Simulation summary

Compound & Space group & Functional & V/N [Å^3/atom] & measured \\
\hline
tetragonal CuAuAl2S4 & I-4 & r2SCAN & 19.6 & - \\
hexagonal CdO & P6_3mc & r2SCAN+SOC & 16.3 & CdO (Fm-3m): volume = 12.94 Å³/atom (diffraction) \\
hexagonal YAlSi & P-6m2 & r2SCAN+D3(BJ)-ATM & 19.8 & YAlSi (Cmcm): volume = 19.57 Å³/atom (diffraction) \\
hexagonal LaAu3Cu2 & P6/mmm & r2SCAN+rVV10 & 18.6 & - \\
monoclinic Na2BiInS4 & P2/m & PBEsol & 22.2 & - \\
chalcopyrite CuAlSe2 & - & PBEsol & 21.3 & volume = 21.54 Å³/atom (diffraction) \\
rhombohedral Hg5S2SeTe2 & R3m & PBEsol & 29.6 & - \\
triclinic KGaF3 & P-1 & PET-MAD-S 1.6 (machine-learned potential) & 17.3 & - \\